With r²SCAN, we obtain for Fe3NiP3 (Pnma) a highest magnetic moment on any atom of 1.70 μ_B, a Js of 0.00 T, a magnitude of the spin polarization at the Fermi level of 0.00 % and an energy of the lowest non-ferromagnetic order relative to the ferromagnetic state of -62 meV per magnetic atom.
Calculations on BeHgTe4Zn2 (P-42m) with r²SCAN yield a static dielectric constant for point-charge screening of 12.2.
Calculations on O9Rb2Si4 (P63/m) with DD-RSH-CAM with spin-orbit coupling yield a theoretical DD-RSH-CAM direct–fundamental gap difference Eg,dir − Eg of 0.37 eV.
With r²SCAN, we obtain for monoclinic nickel diphosphide a cell volume per atom of 14.7 Å³/atom. When NiP2 (C2/c) is measured, the volume is 14.50 Å³/atom (diffraction).
Calculations on Ge3KMn5 (I4/mmm) with r²SCAN (remark: the magnetic order is undecided) yield a magnetization M of 0.45 Bohr magnetons per atom.
Calculations on the (110) facet of Ag2F5H3I4Rb4 (P1) with r²SCAN+rVV10 yield an E_surf of 0.25 J m-2.
With r²SCAN, we obtain for the (100) facet of BiLi7S2 (C2/m) an E_surf of 0.39 J m-2.
With r²SCAN+rVV10, we obtain for BeHgSe2 (I-42d) a formation energy per atom of -0.57 eV/atom.
With r²SCAN+rVV10, we obtain for CsLi4AlAs2S (Cmce) a crystal density of 3.34 g cm⁻³, a signed distance to the hull of all other phases (positive above) of 12 meV atom⁻¹ and a cohesive energy of 3.26 eV/atom.
Calculations on Li4N19Sc7Zr10 (P3m1) with r²SCAN yield a crystal density of 5.56 g cm⁻³, a signed distance to the hull of all other phases (positive above) of 35 meV atom⁻¹, a cohesive energy of 6.42 eV/atom and a density of states at the Fermi energy of 0.17 per eV per atom.
Calculations on LiSn2O3(OH)3 (Cm) with r²SCAN+rVV10 yield a cell volume per atom of 10.0 Å³/atom.
With HSE, we obtain for beta-lithium orthotantalate a theoretical min. direct gap of 6.38 eV, a theoretical energy gap including spin-orbit interaction of 6.26 eV, a crystal density of 5.92 g cm⁻³ and a signed distance to the hull of all other phases (positive above) of -21 meV atom⁻¹. Experimentally, it has a smallest direct gap of 4.85 eV (diffuse reflectance).
Calculations on BaF6Pb2 (I4/mmm) (ion: F, by: vacancy, directions: 1) with a search for hops corrected in HSE06 (with a learned potential, which alone relaxed some or all structures) yield an activation energy for fluorine migration by the vacancy mechanism along the most favourable path, calculated with HSE06 of 0.14 eV.
With r²SCAN, we obtain for Al2LiNi (Fm-3m) a crystal density of 3.99 g cm⁻³, a signed distance to the hull of all other phases (positive above) of -17 meV atom⁻¹, a cohesive energy of 3.83 eV/atom and a density of states at the Fermi energy of 0.24 per eV per atom.
With r²SCAN, we obtain for AuHf15O32 (P1) a crystal density of 10.07 g cm⁻³ and a cohesive energy of 7.48 eV/atom.
With HSE, we obtain for Al4AsCu3S6 (R3) a theoretical min. direct gap of 3.21 eV and a theoretical energy gap including spin-orbit interaction of 3.00 eV.
Calculations on interstitial H in Ru3Ir2ZnSi4 (C2/m) with r²SCAN yield a binding energy Eb of one inserted H atom of -1.74 eV and a V(host + one H atom) − V(host) of 4.5 Å3.
With r²SCAN, we obtain for AlFO3Zn2 (P41) a formation energy per atom of -2.43 eV/atom.
With r²SCAN+D4, we obtain for GeSe27Ta52 (I4) a formation energy per atom of -0.47 eV/atom.
With r²SCAN+rVV10, we obtain for the (100) facet of CdMgSe2 (P-4m2) an E_surf of 0.56 J m-2.
Calculations on Ca2Y2Te5 (P-3m1) with r²SCAN yield an ion-clamped dielectric constant (r²SCAN) of 7.04.
Calculations on AlCdKP2 (P2/m) with r²SCAN yield a bulk modulus B of 46 GPa.
Calculations on Al2As2Ge26Hf12O84 (P1) with HSE yield a theoretical band-gap energy of 4.34 eV.
Calculations on AlF15OZn7 (Pmm2) with r²SCAN+rVV10 yield a crystal density of 4.89 g cm⁻³, a signed distance to the hull of all other phases (positive above) of 36 meV atom⁻¹ and a cohesive energy of 4.04 eV/atom.